Computed values

CuRuO3 (space group Im-3) by DFT-r2SCAN -> magnetization M 0.30 μB per atom
LaCu3Te3 (space group R-3) by DFT-r2SCAN -> ion-clamped dielectric constant (r²SCAN) 11.58
elpasolite Cs2NaYBr6 (space group Fm-3m, No. 225) by DFT-PBE -> modulus of elasticity in shear 7.8 GPa, Young's modulus 20 GPa
scandium arsenate (ScAsO4) (space group P4/nbm, No. 125) by DFT-r2SCAN -> volume per atom 10.2 A^3/atom
koechlinite (Bi2MoO6) by r2SCAN+rVV10 -> volume per atom 13.5 A^3/atom; vs measured: volume = 13.62 Å³/atom (diffraction)
rock-salt lutetium bismuthide (space group Fm-3m, No. 225) by DFT-PBE -> modulus of elasticity in shear 33 GPa, Young's modulus 83 GPa
hafnium digermanide (HfGe2) (space group Cmcm, No. 63) by DFT-PBE -> bulk modulus 112 GPa
As4 Cd1 Mn3 Na4 (space group P-42m, No. 111) by DFT-r2SCAN (remark: the magnetic order is undecided) -> magnetization M 0.00 μB per atom
Mg1 Nb2 O12 Pb4 Ti1 (space group Pmm2, No. 25) by DFT-HSE06 -> calculated VBM–CBM gap 3.65 eV
As1 O1 Ti1 Zr1 (space group P4/nmm, No. 129) by DFT-r2SCAN -> volume per atom 14.9 A^3/atom
Ba3 Cd1 N1 (space group Cmcm, No. 63) by DFT-r2SCAN -> magnetization M 0.00 μB per atom
perovskite CuSeO3 (space group Pnma) by r2SCAN+rVV10 -> volume per atom 11.4 A^3/atom; vs measured: CuSeO3 (P-1): volume = 13.20 Å³/atom (diffraction)
F5 V2 (space group C2, No. 5) by r2SCAN+U+rVV10 -> E_form -3.08 eV atom⁻¹
Fe3 Ni1 (space group P4_2/mmc, No. 131) by DFT-r2SCAN -> E_form -0.04 eV atom⁻¹
O6 Th1 W1 Zn1 (space group Cm, No. 8) by DFT-HSE06 -> calculated lowest direct bandgap 3.77 eV
NiVO3 (space group P-1) by r2SCAN+rVV10 -> E_form -2.10 eV atom⁻¹